PbSn3O8 [No. 65] | r2SCAN+rVV10 (remark: without LO-TO splitting) | top zone-centre optical mode 747 cm-1
HfTiN2 [P4/mmm] | MS2 (remark: doubtful: it includes the strain energy of another functional's geometry) | heat of formation -1.77 eV per atom
MnS2 (manganese disulphide) [No. 205], non-spin-polarized | r2SCAN (remark: doubtful: it includes the strain energy of another functional's geometry) | total energy relative to the ferromagnetically initialized calculation 587.3 meV per Mn atom
TaNbP2 [No. 44], (010) in-plane biaxial strain of -3%, no out-of-plane cell relaxation | PBEsol (remark: without LO-TO splitting) | top zone-centre optical mode 430 cm-1
wurtzite ZnO [P63mc] | PBE | lattice parameter a 3.287 Å | c 5.306 Å | mass density 5.444 g/cm3 | average nearest-neighbour interatomic distance 2.003 Å | distance from oxygen to the closest atom in its first coordination shell 2.003 Å | maximum first-shell O–neighbour separation r_max 2.011 Å; vs experiment: a = 3.249, c = 5.205 Å (wurtzite, synthetic), density 5.68 g/cm³ (zincite, specific gravity)
Sn (elemental tin) [No. 148] | PBE | cell volume per atom 32.2 Å^3/atom; vs experiment: Sn (I41/amd): volume 27.06 Å³/atom (298 K, diffraction)
Y2CrSbO7 [No. 74] | r2SCAN | max. atomic spin moment m_s 2.900 μ_B
WReS4, nanosheet | PBE | average nearest-neighbour interatomic distance 2.401 Å | thickness excluding van der Waals radii 3.265 Å | lattice parameter a 3.160 Å | b 5.549 Å | average Re-site bond length (6 nearest neighbors) 2.409 Å
Li2TaNbO6 [No. 146], (0001) in-plane biaxial strain of +2%, no out-of-plane cell relaxation | GLLB-SC | directional harmonic mean hole mass ⟨1/m_h*⟩⁻¹ 2.469 m_0
WMo4As3P2 [Cm] | SevenNet-0 (machine-learned potential) | cell volume per atom 16.0 Å^3/atom
Hg5Se2Te3 [No. 119], lattice parameters set to Cd5Se2Te3 values | PBEsol | average nearest-neighbour interatomic distance 2.721 Å | average Hg-site bond length (4 nearest neighbors) 2.743 Å
2H-tungsten(IV) telluride [No. 194] | optB88-vdW | calculated electronic band gap 0.83 eV; vs experiment: WTe2 (1T' monolayer, Pmn21): band gap 0.06 eV (monolayer, film, doped, ARPES)